{"formula": "rock-salt HgO", "xc": "rMS-RPBEl", "density of states within about 0.4 eV of the Fermi level [states/eV per atom]": 0.389}
{"formula": "orthorhombic TaNbF8", "sg": "Cmmm", "xc": "optB86b-vdW", "formation energy [eV/atom]": -3.0}
{"formula": "monoclinic La4SiSeS2", "sg": "P2/m", "xc": "optB88-vdW", "density of states within about 0.2 eV of the Fermi level [states/eV per atom]": 0.379}
{"formula": "C11b Ti2Pd", "case": "-2.25% uniaxial deformation along [100], cell otherwise fixed", "xc": "r2SCAN", "remark": "without LO-TO splitting", "highest zone-center phonon frequency [cm-1]": 328}
{"formula": "tetragonal B2CS", "sg": "I-42d", "xc": "PET-OMAD-S (machine-learned potential)", "bulk modulus [GPa]": 214}
{"formula": "rhombohedral MgCu2Te2", "sg": "R-3m", "xc": "PBEsol", "remark": "without LO-TO splitting", "highest zone-center phonon frequency [cm-1]": 283}
{"formula": "rhombohedral LiLa2FeO6", "sg": "R-3", "xc": "HSE06", "remark": "not the ground state; doubtful: two programs disagree under PBEsol", "calculated band gap [eV]": 2.7}
{"formula": "AgSn", "sg": "Cmcm", "xc": "optB88-vdW", "density of states within about 0.2 eV of the Fermi level [states/eV per atom]": 0.387}
{"formula": "Li4BaSb2", "sg": "R-3m", "xc": "PET-OMAD-S (machine-learned potential)", "volume [Å³/atom]": 24}
{"formula": "body-centered tetragonal ZnO", "case": "+2.4% uniaxial deformation along [001], cell otherwise fixed", "measured": "unstrained ZnO (P63mc): band gap 3.37 eV (powder, 10 K, photoluminescence)", "xc": "r2SCAN", "calculated smallest direct gap [eV]": 1.216}
{"formula": "orthorhombic Cd2Mg2STeSe2", "sg": "Amm2", "xc": "r2SCAN", "volume [Å³/atom]": 28}
{"formula": "tetragonal Sc4Au6CuAg", "sg": "I4mm", "xc": "PBEsol", "density of states within about 0.4 eV of the Fermi level [states/eV per atom]": 0.350, "shear modulus (Hill average) [GPa]": 48.69, "Young's modulus (Hill average) [GPa]": 129.9, "highest zone-centre vibration of the computed cell [cm⁻¹]": 247.3, "energy of mixing from Sc2Au3Ag and Sc2Au3Cu in the P4mm structure [meV/atom]": 5.248, "Poisson's ratio (Hill average)": 0.335}